First-principles data

RhZr8 [No. 139] by rVV10 => cell volume per atom 22.0 Å³/atom
Zn2Mg4S3Te3 [No. 156] by r2SCANh => cell volume per atom 26.2 Å³/atom
Cd2Pb4O4BrCl3 [No. 1] by r2SCAN+rVV10 => cell volume per atom 21.8 Å³/atom
SnSi4C [P3m1], -2% biaxial strain in the (0001) plane by r2SCAN+rVV10 => cell volume per atom 17.5 Å³/atom
GaAlCs2C4O12 [No. 2], uniaxial strain ε = +2% along [100] by r2SCAN => cell volume per atom 13.5 Å³/atom
Co4FeMn5 [No. 123] by SevenNet-l3i5 (machine-learned potential) => cell volume per atom 10.7 Å³/atom
Cu2V3Ta [No. 12] by PET-OMAD-S (machine-learned potential) => cell volume per atom 13.2 Å³/atom
GaAg3Sr4 [No. 25] by r2SCAN => cell volume per atom 31.5 Å³/atom
AlIn6P3As4 [No. 160] by MACE-MPA-0 (machine-learned potential) => cell volume per atom 21.7 Å³/atom
RhCaO [No. 131] by PBEsol => cell volume per atom 15.3 Å³/atom
Ti7Co [Im-3m] by HSE06 => cell volume per atom 15.8 Å³/atom
ordered HgS0.25Te0.75 [No. 215] by r2SCAN => cell volume per atom 33.1 Å³/atom
rutile NbO2 [No. 136] by PBEsol => cell volume per atom 11.6 Å³/atom; vs lab value: NbO2 (I41/a): volume 11.59 Å³/atom (diffraction)
Ti2Fe2RhPdAl2 [P-4m2] by r2SCAN (remark: doubtful) => cell volume per atom 13.4 Å³/atom
Pb3InAg4Ba2 [No. 115] by HSE03 => cell volume per atom 28.6 Å³/atom
CrTe2F [No. 166] by PBEsol => cell volume per atom 24.7 Å³/atom
RhEuGe3 [No. 107] by PET-OMat-S (machine-learned potential) => cell volume per atom 20.1 Å³/atom
WNbGe2Si2 [No. 12], under biaxial strain of +1.6% in the (001) plane by PBEsol => cell volume per atom 15.0 Å³/atom
Ga3AlTe3Se [No. 8], under biaxial strain of -0.5% in the (001) plane by r2SCAN+D3(BJ) => cell volume per atom 28.7 Å³/atom
AlFe6Ge [No. 187], magnetic ordering: ferromagnetic by r2SCAN => cell volume per atom 12.4 Å³/atom
monoclinic NbTe2 [No. 12] by PBEsol => cell volume per atom 25.1 Å³/atom; vs lab value: volume 26.20 Å³/atom (diffraction)
Au2Mn [No. 12] by r2SCAN => cell volume per atom 16.9 Å³/atom
MnSc3Mg2S8 [No. 166], at 3 gigapascals by PBEsol => cell volume per atom 19.8 Å³/atom
OsHBr2Cl4 [C2/m] by HSE06+D3 => cell volume per atom 27.1 Å³/atom